compound  space group  functional  result  experimental value
PbSn2SiO8  C2/m, no. 12  r²SCAN  hole mass (harmonic mean over directions) 1.615 m_e  -
Hg2CdSeTe2  P3m1, no. 156  PET-OMat-S (machine-learned potential)  elastic constant C44 11.49 GPa; Poisson's ratio (Hill average) 0.335; longitudinal speed of sound in a polycrystal 2.824 km/s; transverse speed of sound in a polycrystal 1.406 km/s; elastic Debye temperature 144.0 K  -
B19 PtTi  Pmma, no. 51  rMS-RPBEl  volume 15.4 Å³ per atom  PtTi (Pm-3m): volume = 16.26 Å³/atom (diffraction)
ZrAuCu  P-6m2  MS-PBEl  volume 16.8 Å³ per atom  -